Simulation summary

Within DFT-r2SCAN, a substitutional Au impurity at the Al site (Au$_\text{Al}$) in AlCoMn$_2$ (space group F$\bar{4}$3m) (Au doping level: 6.25%) (remark: doubtful: the run may have ended in a false, metastable or unconverged electronic or spin state) is found to have a lattice constant a of 5.904 Å, a mean distance from the doped site to its 8 nearest neighbours of 2.623 Å and a change in volume per atom of -0.140 %. Experimentally, BaLiSb (P63/mmc) has a = 4.898, c = 9.014 Å (293 K, diffraction). BaLiSb (space group P6$_3$/mmc) was studied in DFT-PBEsol, where its lattice constant a equals 4.877 Å and its lattice constant c equals 8.944 Å. As measured, BN (P-6m2) has a = 2.504, c = 6.661 Å (α, hexagonal). Within r2SCAN+rVV10, BN (space group P-6m2) is found to have a lattice constant a of 2.500 Å and a lattice constant c of 6.507 Å. Ag substituting for Zn (12-fold site) in BaZn6Si2 (space group P4/mmm) (1 in 24) was studied in DFT-r2SCAN, where its lattice constant a equals 4.141 Å, its lattice constant c equals 9.505 Å, its mean distance from the doped site to its 12 nearest neighbours equals 2.815 Å and its change in volume per atom equals 0.825 %. Within DFT-r2SCAN, Ga$_2$LaSi$_2$ (space group P$\bar{3}$m1) is found to have a lattice constant a of 4.306 Å, a lattice constant c of 6.799 Å, a density of 5.088 g/cm³, a mean distance to the nearest neighbour of 2.629 Å and a mean distance from Si to its 4 nearest neighbours of 2.521 Å. Within DFT-r2SCAN, Ba2Pd6BAs (space group R-3m) is found to have a lattice constant a of 6.043 Å and a lattice constant c of 18.54 Å. Within DFT-r2SCAN, a substitutional Si impurity at the Al site (Si$_\text{Al}$) (site 1 of 2) in Al$_2$FeMgRh$_4$ (space group P4/mmm) (substitution level 1/8) is found to have a lattice constant a of 4.236 Å, a lattice constant c of 5.999 Å, a mean distance from the doped site to its 8 nearest neighbours of 2.532 Å and a change in volume per atom of -0.417 %. Experiment gives Pd2Ge (P-62m) a = 6.712, c = 3.408 Å (Fe2P type). Within DFT-r2SCAN, hexagonal Pd2Ge (space group P-62m) is found to have a lattice constant a of 6.675 Å and a lattice constant c of 3.508 Å. Within DFT-r2SCAN, CoAl2F9 (space group P-3m1) is found to have a lattice constant a of 5.180 Å and a lattice constant c of 6.371 Å. Within DFT-PBEsol, Fe$_{11}$MnPd$_2$Pt$_2$ (space group Amm2) is found to have a lattice constant a of 3.792 Å, a lattice constant b of 14.78 Å and a lattice constant c of 7.127 Å. Within DFT-PBEsol, a substitutional Mn impurity at the Fe site (Mn$_\text{Fe}$) (site 1 of 3) in Co$_2$Fe$_3$Ni$_3$ (space group P4mm) (Mn doping level: 16.7%) (remark: doubtful) is found to have a lattice constant a of 2.456 Å, a lattice constant c of 14.04 Å, a mean distance from the doped site to its 12 nearest neighbours of 2.462 Å and a change in volume per atom of -0.886 %. Within DFT-r2SCAN, a substitutional Ni impurity at the Si site (Ni$_\text{Si}$) in BaCo$_2$Si$_2$ (space group I4/mmm) (substitution level 1/10) is found to have a lattice constant a of 3.939 Å, a lattice constant c of 11.95 Å, a mean distance from the doped site to its 4 nearest neighbours of 2.355 Å and a change in volume per atom of -0.755 %. Within DFT-r2SCAN, a substitutional Cr impurity at the Cu site (Cr$_\text{Cu}$) (next to 4 Al and 4 Cu) in D03 AlCu$_3$ (substitution level 1/24) is found to have a lattice constant a of 5.805 Å, a mean distance from the doped site to its 8 nearest neighbours of 2.582 Å and a change in volume per atom of 1.169 %. A substitutional Si impurity at the As site (Si$_\text{As}$) (next to 1 B) in As$_3$B$_2$In$_3$P$_2$ (space group Cm) (substitution level 1/9) was studied in DFT-r2SCAN, where its lattice constant a equals 20.72 Å, its lattice constant b equals 3.739 Å, its lattice constant c equals 5.437 Å, its mean distance from the doped site to its nearest neighbour equals 2.032 Å and its change in volume per atom equals -1.101 %. Within DFT-r2SCAN, a substitutional Li impurity at the Pd site (Li$_\text{Pd}$) (8-fold site) in CaPd$_3$Sb$_4$Sr$_2$ (space group C222) (substitution level 1/9) is found to have a lattice constant a of 6.591 Å, a lattice constant b of 6.586 Å, a lattice constant c of 11.97 Å, a mean distance from the doped site to its 8 nearest neighbours of 3.196 Å and a change in volume per atom of 1.415 %. Within DFT-r2SCAN, a substitutional Pb impurity at the Al site (Pb$_\text{Al}$) (site 2 of 2) in Al$_3$As$_7$Ga$_4$ (space group P1) (substitution level 1/6) is found to have a lattice constant a of 5.740 Å, a lattice constant b of 7.021 Å, a lattice constant c of 9.065 Å, a mean distance from the doped site to its 4 nearest neighbours of 2.757 Å and a change in volume per atom of 3.350 %.